DFT results

Mn1 Nd2 O4 (I4/mmm)
functional: DFT-PBEsol
formation energy: -2.8 eV atom⁻¹

Ga1 Li1 O6 Pb2 (P3̄1m)
functional: MACE-MPA-0 (machine-learned potential)
formation energy: -1.3 eV atom⁻¹

ordered Mg₄Ag₃Al₀.₅Ga₀.₅ (I4/mmm)
functional: DFT (LDA)
remark: doubtful: it includes the strain energy of another functional's geometry
formation energy: -0.2 eV atom⁻¹

Ge2 Mg1 Pd1 Pt1 (I4̄m2)
functional: MACE-MPA-0 (machine-learned potential)
formation energy: -0.4 eV atom⁻¹

Pd1 Zr1 (P4/nmm)
functional: hybrid DFT (HSE06)
formation energy: -0.7 eV atom⁻¹
lab value: Pd1 Zr1 (Cm): formation enthalpy -122.6 kJ/mol (high-temperature mixing calorimetry at 1400 K)

Al3 As1 P2 (Immm)
functional: SevenNet-l3i5 (machine-learned potential)
formation energy: -0.3 eV atom⁻¹

Cr5 Ge3 (I4/mcm)
functional: SevenNet-l3i5 (machine-learned potential)
formation energy: 0.0 eV atom⁻¹

Ir1 Ni1 (Pm3̄m)
functional: PET-OMat-S (machine-learned potential)
formation energy: 0.1 eV atom⁻¹

LaCuSTe (R-3m)
functional: DFT-PBEsol
formation energy: -1.2 eV atom⁻¹

Bi1 In2 (Fm3̄m)
functional: DFT (r2SCAN)
formation energy: 0.1 eV atom⁻¹

Ba2 Cu1 O6 W1 (I4/mmm)
functional: hybrid DFT (HSE06)
remark: doubtful: it includes the strain energy of another functional's geometry
formation energy: -2.4 eV atom⁻¹

ordered K₀.₂₅Cs₀.₇₅I (Cmmm)
functional: r²SCAN-L
formation energy: -1.8 eV atom⁻¹

ordered CdSn₀.₅Ge₀.₅As₂ (I4̄2m)
functional: DFT (r2SCAN)
formation energy: -0.1 eV atom⁻¹

Cd5 S3 Se3 Zn1 (P3m1)
functional: r²SCAN+D3(BJ)
formation energy: -0.8 eV atom⁻¹

Sc4FeCo (P4/mmm)
functional: OFR2
remark: doubtful: it includes the strain energy of another functional's geometry
formation energy: -0.2 eV atom⁻¹

Fe5RhPt2 (I4/mmm)
functional: MACE-MPA-0 (machine-learned potential)
formation energy: -0.1 eV atom⁻¹

C12 Mg1, sheet
functional: DFT (r2SCAN)
formation energy: 0.0 eV atom⁻¹

Au1 Ir1 Mg4 Rh2 (R3̄m)
functional: mBEEF
remark: doubtful: it includes the strain energy of another functional's geometry
formation energy: -0.6 eV atom⁻¹

Mn1 Nb5 Rh4 (P4/mmm)
functional: DFT (r2SCAN)
formation energy: -0.3 eV atom⁻¹

ordered Ba₁.₅Ca₀.₅WO₃F₄ (P1)
functional: DFT (LDA)
remark: doubtful: it includes the strain energy of another functional's geometry
formation energy: -3.5 eV atom⁻¹

HfTi2Se6 (C2/m)
functional: rev-vdW-DF2
formation energy: -1.2 eV atom⁻¹

Mg4 Rb1 Sb3 (P4/mmm)
functional: DFT (r2SCAN)
formation energy: -0.6 eV atom⁻¹

Bi1 Ca4 Cl1 Se2 (I4/mmm)
functional: BLYP
formation energy: -1.8 eV atom⁻¹

Y5NiSe4 (I4/m)
functional: MACE-MPA-0 (machine-learned potential)
formation energy: -1.5 eV atom⁻¹